Computed values

1. In2AlN3 [I-4m2]: HSE06 hybrid DFT calculated E_g^dir 1.429 eV
2. YFeO3 [Pm-3m]: r2SCAN meta-GGA (remark: doubtful) cell volume per atom 10.9 Å³/atom; vs observed: YFeO3 (Pnma): volume = 11.19 Å³/atom (diffraction)
3. ZnO [P42/mnm], +1% biaxial strain in the (001) plane, other dimensions held: DFT (PBE) lowest optical-branch frequency at the BZ center (negative for an imaginary mode) 63.86 cm^-1
4. Ir2Sb [Fm-3m]: DFT (PBEsol) bulk modulus 221 GPa
5. PtZrSSe3, nanosheet, +0.75% biaxial strain in its plane: GFN1-xTB (tight binding) E_strain 0.738 meV/atom, average in-plane stress σ_2D (+ tensile, − compressive) 0.418 N/m
6. WTi3S3Se5 [Pm]: PBE+D3(BJ) E_form -0.96 eV atom⁻¹
7. YSc4GaN6 [P4mm]: DFT (PBEsol) (remark: doubtful: the gap is so narrow that the bands may be crossed or inverted) calculated E_g^dir 0.022 eV
8. Lu2Si2O7 [P21/m]: r²SCAN+D3(BJ) E_form -3.50 eV atom⁻¹
9. LaBiAl2O6 [P4/mmm]: r2SCAN meta-GGA calculated E_gap 3.37 eV
10. WMo3S7Se [P3m1], +2% biaxial strain in the (0001) plane: GFN1-xTB (tight binding) (remark: doubtful: it relaxed to a cell whose proportions differ from the given one's by over 8%) cell volume per atom 18.4 Å³/atom
11. H4MnO2Br2 [C2/m], +1% uniaxial strain along [010]: r²SCAN+rVV10 (remark: not the ground state; doubtful) average electron effective mass 1.86 m_e
12. BaTiTe3 [P63/mmc]: DFT (PBE) cell volume per atom 32.3 Å³/atom
13. Al2Cu [P-3m1], -2% biaxial strain in the (0001) plane: EAM (force field) (remark: without LO-TO splitting) top zone-centre optical mode 327 cm^-1
14. Au2BrI [Amm2]: PBEsol+D3(BJ) density of states at the Fermi energy 0.088 states/eV per atom
15. TaW [Pm-3m]: DFT (PBE) D_calc 17.76 g/cm^3, average distance from each atom to its closest neighbor 2.809 Å, lattice constant a 3.243 Å, shortest interatomic distance involving W 2.809 Å
16. ZrSiC2 [P3m1]: DFT (PBE) (remark: doubtful: the gap is so narrow that the bands may be crossed or inverted) calculated E_g^dir 0.404 eV
17. HfZrTi2O8 [I-4m2]: DFT (PBEsol) E_form -3.28 eV atom⁻¹
18. CaCd2P2 [P-3m1], +2% biaxial strain in the (0001) plane: DFT (PBEsol) cell volume per atom 22.3 Å³/atom; vs observed: unstrained CaCd2P2 (P-3m1): volume = 22.28 Å³/atom (diffraction)
19. GeSi2N4 [Imma], -0.8% biaxial strain in the (001) plane: DFT (PBE) calculated E_gap 1.88 eV
20. RbNiCl3 [P63/mmc]: B3LYP calculated E_gap 4.03 eV
21. trigonal Te [P3121], at 4.5 GPa: DFT-LDA (remark: without LO-TO splitting) top zone-centre optical mode 129 cm^-1; vs observed: Te (trigonal, P3121) at ambient pressure: highest zone-centre phonon = 140 cm⁻¹ (300 K, Raman scattering)
22. HfZrO4 [C2/m]: MACE-MPA-0 (machine-learned potential) E_form -3.55 eV atom⁻¹
23. Nb3W2Mo [P3m1], -0.8% uniaxial strain along [11-20]: DFT (PBE) average transverse strain 0.286 %
24. SnBr2 [P-3m1]: rev-vdW-DF2 D_calc 4.532 g/cm^3, average distance from each atom to its closest neighbor 3.013 Å, lattice constant a 4.322 Å, c-axis length 6.307 Å, average nearest-neighbor distance at the 6-coordinate Sn site 3.013 Å; vs observed: SnBr2 (Pnma): density = 4.92 g/cm³